Simulation summary

We ran r2SCAN+D3(BJ) on Mo4S4SeTe3 [Pm] ((001) in-plane biaxial strain of +1%) and found that its cell parameter a is 5.752 Å, its b lattice parameter is 3.348 Å, its lattice parameter c is 13.58 Å, its mass per unit volume is 6.186 g/cm^3, its average distance from each atom to its closest neighbor is 2.491 Å and its shortest Se–X distance (X in the first shell) is 2.546 Å. We ran PET-OMat-S (machine-learned potential) on Al2PBi [R3m] (+1.5% biaxial strain in the (11-20) plane) and found that its average volume per atom is 27.1 Å3/atom. We ran DFT (PBEsol) on ScGaN2 [R-3m] ((0001) in-plane biaxial strain of +0.5%) and found that its computed band gap is 1.38 eV. In the lab, InBi (P4/nmm) shows a volume of 29.88 Å³/atom (diffraction). When InBi [P4/mmm] is calculated with DFT-LDA, the average volume per atom is 28.1 Å3/atom. When CuAu-type NaBi is calculated with DFT (PBEsol), the average volume per atom is 27.8 Å3/atom. When Rb2AgSb [Cmcm] (+0.8% biaxial strain in the (100) plane) is calculated with PET-OMat-S (machine-learned potential), the average volume per atom is 40.2 Å3/atom. When ZrSnO4 [P-3m1] (-1.5% biaxial strain in the (0001) plane) is calculated with PBE+D3(BJ), the E_strained − E_unstrained is 8.264 meV atom⁻¹ and the mean in-plane stress (negative in compression) is -6.216 GPa. We ran PET-OMAD-S (machine-learned potential) on In4P3As [R3m] ((0001) in-plane biaxial strain of -1%) and found that its E_strained − E_unstrained is 2.219 meV atom⁻¹ and its mean in-plane stress (negative in compression) is -1.352 GPa. When La2MnSnO6 [Fm-3m] (P = 10 GPa) is calculated with DFT (PBE), the total magnetic moment per atom is 0.47 μ_B/atom. When BiGaO3 [P63/mmc] is calculated with DFT (PBE), the ε(0) is 41.2. When BeMnAsCl [Cm] (fixed BeMnPCl cell) is calculated with rev-vdW-DF2, the total magnetic moment per atom is 0.00 μ_B/atom. We ran DFT (PBE) on Li6SiWSe8 [P-42m] and found that its average volume per atom is 30.5 Å3/atom. When NbW3Se8 [Imm2] (+2% biaxial strain in the (010) plane) is calculated with DFT-LDA (remark: doubtful), the average DOS within approximately ±0.4 eV of the Fermi level is 0.257 states/eV per atom. When PbSi3C4 [Cm] (fixed SnSi3C4 cell) is calculated with DFT (PBE), the computed minimum direct energy gap is 1.764 eV. When TiHfSi [P63/mmc] is calculated with DFT (PBE) (remark: doubtful), the average DOS within approximately ±0.2 eV of the Fermi level is 0.357 states/eV per atom. We ran MACE-MPA-0 (machine-learned potential) on Ti3Co3GeSi2 [P-62m] (remark: without LO-TO splitting) and found that its highest Γ-point phonon frequency is 409 cm-1.